Computed values

We ran HSE06 on Si₂Se (Cmcm, no. 63) and found that its calculated direct band gap is 0.50 eV and its calculated fundamental gap including spin–orbit effects is 0.49 eV.
When potassium chromite (KCrO₂) (P6₃/mmc, no. 194) is calculated with HSE06, the calculated direct band gap is 4.98 eV.
We ran HSE06 on CdSnSbP (I2₁2₁2₁, no. 24) and found that its calculated direct band gap is 0.37 eV and its calculated fundamental gap including spin–orbit effects is 0.22 eV.
When α-SrCN2 (Pnma) is calculated with HSE06, the calculated direct band gap is 5.43 eV, the calculated fundamental gap including spin–orbit effects is 4.80 eV, the density ρ is 3.16 g/cm^3 and the formation energy with respect to competing phases is 5 meV/atom.
When HgCdSeS (R3m, no. 160) is calculated with HSE06+D3, the calculated direct band gap is 0.74 eV, the calculated fundamental gap including spin–orbit effects is 0.63 eV, the density ρ is 6.70 g/cm^3 and the formation energy with respect to competing phases is 23 meV/atom.
When Zn4SeS3 (R3m) is calculated with HSE06, the calculated direct band gap is 2.64 eV, the calculated fundamental gap including spin–orbit effects is 2.51 eV, the density ρ is 4.37 g/cm^3 and the formation energy with respect to competing phases is 10 meV/atom.
When AgZn₂BO₄ (Pmn2₁, no. 31) is calculated with HSE06, the calculated direct band gap is 3.09 eV and the density ρ is 6.15 g/cm^3.
When Tl₂MoOF₅ (I4mm, no. 107) is calculated with HSE06+D3, the calculated direct band gap is 3.22 eV, the calculated fundamental gap including spin–orbit effects is 3.04 eV, the density ρ is 5.64 g/cm^3 and the formation energy with respect to competing phases is 16 meV/atom.
When CaIn2Se4 (Fddd) is calculated with HSE06, the calculated direct band gap is 2.46 eV and the calculated fundamental gap including spin–orbit effects is 2.37 eV.
We ran HSE06 on Li2Se2 (P-1) and found that its calculated direct band gap is 1.85 eV, its calculated fundamental gap including spin–orbit effects is 1.60 eV, its density ρ is 3.39 g/cm^3 and its formation energy with respect to competing phases is 47 meV/atom.
We ran r2SCANh on Lu2Sn2O7 (Fd-3m) and found that its calculated direct band gap is 4.38 eV, its calculated fundamental gap including spin–orbit effects is 4.36 eV, its density ρ is 8.56 g/cm^3 and its formation energy with respect to competing phases is -22 meV/atom.
We ran HSE06 on K₂Mg₃SnP₄ (C222, no. 21) and found that its calculated direct band gap is 2.14 eV, its calculated fundamental gap including spin–orbit effects is 1.82 eV, its density ρ is 2.51 g/cm^3 and its formation energy with respect to competing phases is 31 meV/atom.
We ran HSE06 on Sr₃CaHf₄O₁₂ (Pm, no. 6) and found that its calculated direct band gap is 5.91 eV.
We ran HSE06 on CuZn2InSe4 (I-42m) and found that its calculated direct band gap is 1.44 eV, its calculated fundamental gap including spin–orbit effects is 1.34 eV, its density ρ is 5.40 g/cm^3 and its formation energy with respect to competing phases is 4 meV/atom.
We ran r2SCAN0 on IrSi₇O₁₆ (C2, no. 5) and found that its calculated direct band gap is 4.80 eV, its density ρ is 2.93 g/cm^3 and its formation energy with respect to competing phases is 114 meV/atom.
We ran HSE06 on Li2TeS3 (P21/c) and found that its calculated direct band gap is 1.65 eV. Measurements on it find an optical gap of 1.95 eV (at an unstated temperature, from the optical absorption spectrum).
We ran HSEsol on La₂ZnO₄ (Pnma, no. 62) and found that its calculated direct band gap is 4.35 eV, its calculated fundamental gap including spin–orbit effects is 4.29 eV, its density ρ is 5.76 g/cm^3 and its formation energy with respect to competing phases is 43 meV/atom.
When Mg₃MoO₆ (R3, no. 146) is calculated with HSE06, the calculated direct band gap is 4.02 eV and the calculated fundamental gap including spin–orbit effects is 3.82 eV.
We ran HSE06 on Pr₂ScNbO₇ (Imma, no. 74) (remark: 4f levels left out) and found that its calculated direct band gap is 4.34 eV.
We ran HSE06 on Ta₂Ni₃S₈ (Pbam, no. 55) and found that its calculated direct band gap is 1.25 eV and its calculated fundamental gap including spin–orbit effects is 1.09 eV.
When Cd2Si2As3P (C2) is calculated with HSE06, the calculated direct band gap is 1.74 eV and the calculated fundamental gap including spin–orbit effects is 1.71 eV.
We ran HSE06 on BiMg₂O₂(PO₄) (Cmcm, no. 63) and found that its calculated direct band gap is 5.09 eV.
When Sr3Al2O6 (R-3) is calculated with HSE06, the calculated direct band gap is 4.93 eV and the calculated fundamental gap including spin–orbit effects is 4.91 eV. In the lab, Sr3Al2O6 (Pa-3) shows a band gap of 6.3 eV.
We ran HSE06 on Cu₂CdSnTeS₃ (Cm, no. 8) and found that its calculated direct band gap is 0.84 eV and its calculated fundamental gap including spin–orbit effects is 0.81 eV.
We ran HSE06 on Bi4SnTe7 (P-3m1) and found that its calculated direct band gap is 0.67 eV and its calculated fundamental gap including spin–orbit effects is 0.10 eV.
When chalcopyrite InGaP₂ is calculated with HSE06, the calculated direct band gap is 1.97 eV and the calculated fundamental gap including spin–orbit effects is 1.94 eV. When Ga0.5In0.5P (alloy, F-43m) is measured, the band gap is 1.9 eV (298 K, direct, disordered, lattice-matched to GaAs, spectroscopic ellipsometry). When InGaP2 (alloy, F-43m) is measured, the band gap is 1.9 eV (295 K).
We ran HSE06 on PbY₂Te₄ (Pnma, no. 62) and found that its calculated direct band gap is 1.78 eV and its calculated fundamental gap including spin–orbit effects is 1.44 eV.
We ran HSE06 on ZnMnS2 (P3m1) and found that its calculated direct band gap is 3.36 eV.
We ran HSE06 on Hg₃TeS₂ (C2, no. 5) and found that its calculated direct band gap is 1.71 eV and its calculated fundamental gap including spin–orbit effects is 1.66 eV.
We ran HSE06 on KZn₄As₂P (R-3m, no. 166) and found that its calculated direct band gap is 0.54 eV.
When K₂GeTe₄ (P2₁/c, no. 14) is calculated with HSE06, the calculated direct band gap is 1.83 eV and the calculated fundamental gap including spin–orbit effects is 1.64 eV.
We ran HSE06 on GeAsSe (Pnna, no. 52) and found that its calculated direct band gap is 2.38 eV.